DFT results

orthorhombic ZrTi2VSi4 in Pmmm, No. 47
functional: revPBE
density of states within about 0.2 eV of the Fermi level: 0.596 states/eV per atom

monoclinic SmV4Ni3O12 in C2/m, No. 12
functional: PBE+U
lattice constant a: 10.57 Å
lattice constant b: 7.441 Å
lattice constant c: 7.465 Å
β of the conventional cell: 134.7 °

orthorhombic Ga3Al2As2Sb3 in Imm2, No. 44, +1.8% shear strain between [001] and [010]
functional: PBEsol
energy relative to the unstrained cell: 1.127 meV/atom
shear stress: 0.763 GPa

cinnabar-type HgSe in P3221, +2.25% biaxial strain in the (0001) plane
functional: LDA
volume: 24.5 Å³ per atom
experiment: unstrained HgSe (F-43m): volume = 27.98 Å³/atom (diffraction)